Computed values

manganese iodide (P3̄m1, No. 164) by HSE06 hybrid DFT => calculated energy band gap 3.62 eV [expt.: MnI2 (P-3m1): band gap 4.4 eV (film, 1 layer, scanning tunnelling microscopy and spectroscopy)]
Mg₃Li₄O (P3̄m1, No. 164) by r2SCAN meta-GGA => calculated energy band gap 0.00 eV
WBi₆O₁₂ (R3̄, No. 148) by HSE06 hybrid DFT => calculated energy band gap 3.42 eV
cubic boron arsenide by DD-r2SCANH with spin-orbit coupling => calculated energy band gap 1.81 eV [expt.: band gap 1.83 eV (zincblende, single crystal, UV-Vis transmission)]
Ta₄KO₉F₃ (P2₁3, No. 198) by HSE06 hybrid DFT => calculated energy band gap 5.65 eV
LiHg2In2 (Immm) by r2SCAN meta-GGA => calculated energy band gap 0.00 eV
Zn2Sb3Br (C2/c) by DD-r2SCANH with spin-orbit coupling => calculated energy band gap 1.75 eV
Pb2OF2 (P42/mcm) by HSE06 hybrid DFT => calculated energy band gap 3.72 eV
Sn₂Rh₂Ti₂Mg (I4̄2d, No. 122) by HSE06 hybrid DFT => calculated energy band gap 1.14 eV
MgCaBr₄ (R3̄m, No. 166) by HSE06 hybrid DFT => calculated energy band gap 5.40 eV
PtGa2Te4 (I4/m) by DD-r2SCANH with spin-orbit coupling => calculated energy band gap 0.90 eV
Ta5Mo2Re (P4mm) by r2SCAN meta-GGA => calculated energy band gap 0.00 eV
Nb₂NaRbO₆ (P4mm, No. 99) by GW (G0W0 from r2SCAN) => calculated energy band gap 3.35 eV
MoNbSb (I4/mmm, No. 139) by r2SCAN meta-GGA => calculated energy band gap 0.00 eV
Zr₂MgCF₄ (P3̄m1, No. 164) by r2SCAN+rVV10 => calculated energy band gap 0.00 eV
pyrochlore neodymium dititanate by HSE06 hybrid DFT (remark: 4f levels left out) => calculated energy band gap 4.47 eV
Tl₂Ge₂Se₅ (C2/c, No. 15) by r2SCAN+rVV10 => calculated energy band gap 1.68 eV [expt.: Tl2Ge2Se5 (monoclinic): band gap 2.0 eV]
ZrSrSe₂ (P4/mmm, No. 123) by GGA-PBEsol => calculated energy band gap 0.00 eV
lithium hexahydridoplatinate(IV) (Fm3̄m, No. 225) by G0W0 with spin-orbit coupling => calculated energy band gap 4.91 eV
ZrAcO₂N (Pnma, No. 62) by r2SCAN+rVV10 => calculated energy band gap 1.70 eV
AgAlCl4 (Pmn21) by r2SCAN+rVV10 => calculated energy band gap 3.54 eV
HgCu₃TeI₃ (C222₁, No. 20) by HSE06 hybrid DFT => calculated energy band gap 1.81 eV
scheelite holmium chromate by r2SCAN meta-GGA (remark: 4f levels left out) => calculated energy band gap 0.00 eV
TcNb₃Cs₂O₁₂ (R3m, No. 160) by DD-r2SCANH with spin-orbit coupling => calculated energy band gap 3.08 eV
MgWN2 (P63/mmc) by HSE06 hybrid DFT => calculated energy band gap 1.61 eV
Cs3Nb2Br9 (P63/mmc) by HSE06 hybrid DFT => calculated energy band gap 1.17 eV
barium zinc niobate (P3̄m1, No. 164) by HSE06 hybrid DFT => calculated energy band gap 4.35 eV
RbCl₃ (R3̄m, No. 166) by DD-RSH-CAM with spin-orbit coupling => calculated energy band gap 5.46 eV
BiCaNa (Pnma, No. 62) by HSE06+D3 => calculated energy band gap 1.09 eV
lithium metaplumbate (C2/c, No. 15) by HSE06 hybrid DFT => calculated energy band gap 2.29 eV
VLi₃S₄ (I4̄2m, No. 121) by r2SCAN meta-GGA => calculated energy band gap 1.85 eV
AgLu2CuSe4 (P3m1) by HSE06 hybrid DFT => calculated energy band gap 2.33 eV